Task: estimate the PBE0 result for NbCo3 (P63mc).
Answer: mean atomic volume 13.2 Å3/atom

Task: estimate the DFT-r2SCAN result for Heusler SnTiPd2 (Fm-3m).
Answer: mean atomic volume 16.5 Å3/atom

Task: estimate the SCAN result for YAlO3 (yttrium monoaluminate) (Pnma).
Answer: mean atomic volume 10.1 Å3/atom
Experimentally, YAlO3 (P63/mmc) has a volume of 12.34 Å³/atom (diffraction).

Q: What does revTPSS give for diopside (calcium magnesium disilicate)?
A: The mean atomic volume is 11.1 Å3/atom.
Measurements on it find a volume of 10.98 Å³/atom (diffraction).

Task: estimate the r²SCAN+D3 result for skutterudite Os4EuSb12.
Answer: mean atomic volume 23.8 Å3/atom

Q: What does r²SCAN+rVV10 give for W18O49 (P2/m)?
A: The mean atomic volume is 13.1 Å3/atom.
Experiment gives it a volume of 13.13 Å³/atom (diffraction).

Task: estimate the RPBE result for TlGaTe2 (I4/mcm).
Answer: mean atomic volume 35.1 Å3/atom
Experiment gives it a volume of 30.48 Å³/atom (diffraction).

Q: What does revPBE give for YNiC2 (Amm2)?
A: The mean atomic volume is 12.4 Å3/atom.

Q: What does DFT-r2SCAN give for ZnHoCsTe3 (Cmcm)?
A: The mean atomic volume is 36.6 Å3/atom.
When it is measured, the volume is 35.31 Å³/atom (153 K, diffraction).

Q: What does BLYP give for Tl3TaS4 (I-43m)?
A: The mean atomic volume is 33.2 Å3/atom.
Experiment gives it a volume of 28.20 Å³/atom (diffraction).

Q: What does LAK give for eta-Ni3Ti?
A: The mean atomic volume is 11.9 Å3/atom.
Experimentally, Ni3Ti (P63/mmc) has a volume of 11.67 Å³/atom (diffraction).

Task: estimate the revPBE+D3 result for SnSr2S3F2 (Pnma).
Answer: mean atomic volume 20.7 Å3/atom
Experiment gives it a volume of 20.79 Å³/atom (diffraction).

Task: estimate the revPBE+D3 result for EuPd2Si2 (I4/mmm).
Answer: mean atomic volume 16.9 Å3/atom

Task: estimate the rVV10 result for Fe4CaSb12 skutterudite.
Answer: mean atomic volume 23.7 Å3/atom

Task: estimate the DFT-PBEsol result for HgBa2S5 (Pnma).
Answer: mean atomic volume 26.7 Å3/atom
Experiment gives it a volume of 27.67 Å³/atom (293 K, diffraction).

Task: estimate the DFT-r2SCAN result for rock-salt chromium mononitride (Fm-3m).
Answer: mean atomic volume 8.9 Å3/atom
Experimentally, it has a volume of 8.92 Å³/atom (diffraction).

Task: estimate the DFT-r2SCAN result for Cr2GeC MAX phase (P63/mmc).
Answer: mean atomic volume 11.9 Å3/atom

Task: estimate the r²SCAN-L result for cubic boron monoarsenide.
Answer: mean atomic volume 13.8 Å3/atom
Measurements on BAs (F-43m) find a volume of 13.63 Å³/atom (diffraction).

Task: estimate the r²SCAN0 result for KTP-type RTP.
Answer: mean atomic volume 13.7 Å3/atom
In the lab, it shows a volume of 13.91 Å³/atom (293 K, diffraction).

Task: estimate the LAK result for 1T-palladium ditelluride.
Answer: mean atomic volume 27.6 Å3/atom
Experimentally, it has a volume of 23.90 Å³/atom (113 K, diffraction).

Task: estimate the MS2 result for NiDySb (F-43m).
Answer: mean atomic volume 20.4 Å3/atom
As measured, it has a volume of 20.92 Å³/atom (diffraction).

Q: What does r²SCAN+D3 give for Hg3Tl2S4 (C2/c)?
A: The mean atomic volume is 25.7 Å3/atom.
Experimentally, it has a volume of 25.07 Å³/atom (293 K, diffraction).

Task: estimate the DFT-PBE result for cubic tricobalt tetraoxide.
Answer: mean atomic volume 9.5 Å3/atom
Experiment gives it a volume of 9.37 Å³/atom (diffraction).

Task: estimate the BLYP result for A15 V3Ir (Pm-3n).
Answer: mean atomic volume 14.2 Å3/atom
When it is measured, the volume is 13.70 Å³/atom (diffraction).

Q: What does r²SCANh give for Eu3S4 (trieuropium tetrasulfide) (I-43d)?
A: The mean atomic volume is 22.6 Å3/atom.
In the lab, it shows a volume of 20.52 Å³/atom (diffraction).

Q: What does rVV10 give for half-Heusler TiCoSb (F-43m)?
A: The mean atomic volume is 17.4 Å3/atom.

Q: What does optB88-vdW give for alpha-vanadia?
A: The mean atomic volume is 12.8 Å3/atom.
Experiment gives it a volume of 12.65 Å³/atom (diffraction).

Task: estimate the DFT-PBE result for 1T-CrTe2 (P-3m1).
Answer: mean atomic volume 26.3 Å3/atom

Task: estimate the RPBE result for magnesium metasilicate ilmenite.
Answer: mean atomic volume 9.3 Å3/atom
Experimentally, MgSiO3 (R-3) has a volume of 8.75 Å³/atom (diffraction).

Task: estimate the r²SCAN+D4 result for LuMnO3 (P63cm).
Answer: mean atomic volume 11.8 Å3/atom
In the lab, it shows a volume of 11.96 Å³/atom (293 K, diffraction).

Task: estimate the OFR2 result for TiS3 (P21/m).
Answer: mean atomic volume 18.6 Å3/atom
As measured, it has a volume of 18.12 Å³/atom (293 K, diffraction).

Q: What does DFT-PBE give for ZnCs2Ge3S8 (P21/c)?
A: The mean atomic volume is 30.9 Å3/atom.
Experiment gives it a volume of 27.55 Å³/atom (293 K, diffraction).